Calculated properties

Al<sub>2</sub>In<sub>4</sub>N<sub>3</sub>P<sub>3</sub> (C222) (lattice parameters set to Ga<sub>4</sub>Al<sub>2</sub>N<sub>3</sub>P<sub>3</sub> values) was studied in DFT-PBEsol, where its density of states within about 0.4 eV of the Fermi level equals 0.146 states/eV per atom.
Within DFT-r2SCAN, L10 NiPt is found to have a density of states within about 0.4 eV of the Fermi level of 1.037 states/eV per atom, a spin polarisation near the Fermi level of -59.45 % and a largest spin moment on one atom of 0.933 μB. In the lab, Ni0.5Pt0.5 (alloy, Fm-3m) shows an ordered moment of 0.28 μB (for Ni, magnetic diffuse neutron scattering).
Sn<sub>6</sub>Ta<sub>5</sub>V (C2/m) was studied in DFT-r2SCAN, where its density of states within about 0.4 eV of the Fermi level equals 0.531 states/eV per atom, its highest zone-centre vibration of the computed cell equals 250.4 cm⁻¹ and its energy of mixing from VSn and TaSn in the P6/mmm structure equals 10.26 meV/atom.
C<sub>3</sub>SiTa<sub>8</sub> (P-3m1) was studied in DFT-PBEsol, where its density of states within about 0.4 eV of the Fermi level equals 0.398 states/eV per atom, its shear modulus (Hill average) equals 103.9 GPa, its Young's modulus (Hill average) equals 271.8 GPa, its elastic constant C11 equals 388.9 GPa, its elastic constant C12 equals 157.9 GPa and its elastic constant C13 equals 146.9 GPa.
AuCuPdSn (P-1) was studied in DFT (LDA), where its density of states within about 0.4 eV of the Fermi level equals 0.423 states/eV per atom.
InPtZnZr (Imm2) was studied in HSEsol, where its density of states within about 0.4 eV of the Fermi level equals 0.294 states/eV per atom.
Within DFT-PBEsol, CrB-type scandium monosilicide (Cmcm) is found to have a density of states within about 0.4 eV of the Fermi level of 0.528 states/eV per atom.
AuCuIn<sub>4</sub> (P4/mmm) was studied in BEEF-vdW, where its density of states within about 0.4 eV of the Fermi level equals 0.377 states/eV per atom.
PdAu4In (P-1) was studied in DFT-HSE06, where its density of states within about 0.4 eV of the Fermi level equals 0.265 states/eV per atom.
Hf4Ta4Se3S (I4mm) was studied in HSE06+D3(BJ), where its density of states within about 0.4 eV of the Fermi level equals 0.374 states/eV per atom.
Within AM05, Ag<sub>3</sub>BiCd<sub>2</sub>O<sub>6</sub> (C2/m) is found to have a density of states within about 0.4 eV of the Fermi level of 0.240 states/eV per atom.
Within GFN1-xTB (tight binding), C<sub>6</sub>Si<sub>5</sub>W (P3m1) is found to have a density of states within about 0.4 eV of the Fermi level of 0.208 states/eV per atom, a shear modulus (Hill average) of 109.7 GPa, a Young's modulus (Hill average) of 277.1 GPa, an elastic constant C11 of 345.0 GPa, an elastic constant C12 of 122.7 GPa and an elastic constant C13 of 102.2 GPa.
Within DFT-HSE06, tungsten(VI) sulfide (Pmma) (remark: doubtful: it relaxed to a cell whose proportions differ from the given one's by over 8%) is found to have a density of states within about 0.4 eV of the Fermi level of 0.154 states/eV per atom and a highest zone-centre vibration of the computed cell of 571.0 cm⁻¹.
Ga<sub>2</sub>NP (P4/mmm) was studied in vdW-DF-cx, where its density of states within about 0.4 eV of the Fermi level equals 0.397 states/eV per atom.
Hf<sub>2</sub>RuZn (P4/mmm) was studied in r²SCAN+SOC, where its density of states within about 0.4 eV of the Fermi level equals 0.393 states/eV per atom.
NZn<sub>4</sub> (Pm-3m) was studied in DFT-PBEsol, where its density of states within about 0.4 eV of the Fermi level equals 0.328 states/eV per atom and its highest zone-centre vibration of the computed cell equals 424.6 cm⁻¹.
Within DFT-PBEsol, ordered Pt<sub>4</sub>CoZn<sub>0.5</sub>Hg<sub>0.5</sub> (I4/mmm) is found to have a density of states within about 0.4 eV of the Fermi level of 0.850 states/eV per atom, a spin polarisation near the Fermi level of -25.78 %, a shear modulus (Hill average) of 79.90 GPa, a Young's modulus (Hill average) of 215.9 GPa, an elastic constant C11 of 324.2 GPa and an elastic constant C12 of 213.7 GPa.
Within BLYP, RuTa (Pmmn) (lattice parameters set to MoRu values) is found to have a density of states within about 0.4 eV of the Fermi level of 1.068 states/eV per atom.
N<sub>3</sub>ScZr<sub>2</sub> (C2/m) was studied in HISS, where its density of states within about 0.4 eV of the Fermi level equals 0.214 states/eV per atom.
Hf<sub>3</sub>P<sub>4</sub>Sb<sub>2</sub>Sr<sub>3</sub> (P-1) (lattice parameters set to Ba<sub>3</sub>Hf<sub>3</sub>Sb<sub>2</sub>P<sub>4</sub> values) was studied in optB86b-vdW, where its density of states within about 0.4 eV of the Fermi level equals 0.217 states/eV per atom.
CoCuPt<sub>8</sub> (Cmmm) was studied in DFT-PBEsol, where its density of states within about 0.4 eV of the Fermi level equals 1.403 states/eV per atom, its spin polarisation near the Fermi level equals -15.64 %, its shear modulus (Hill average) equals 75.64 GPa, its Young's modulus (Hill average) equals 207.2 GPa, its highest zone-centre vibration of the computed cell equals 234.3 cm⁻¹ and its largest spin moment on one atom equals 1.911 μB.
Within r²SCAN+rVV10, ordered Y<sub>3</sub>Al<sub>0.5</sub>Ga<sub>0.5</sub>N (Fm-3m) is found to have a density of states within about 0.4 eV of the Fermi level of 0.372 states/eV per atom.
Y₂MnFe₃Al₄C₂ (Fmmm) was studied in AM05, where its density of states within about 0.4 eV of the Fermi level equals 0.641 states/eV per atom.
TaNbIr4Al6 (I4/mmm) was studied in DFT-PBEsol, where its density of states within about 0.4 eV of the Fermi level equals 0.268 states/eV per atom, its shear modulus (Hill average) equals 112.7 GPa, its Young's modulus (Hill average) equals 286.2 GPa, its elastic constant C11 equals 341.8 GPa, its elastic constant C12 equals 159.7 GPa and its elastic constant C13 equals 148.8 GPa.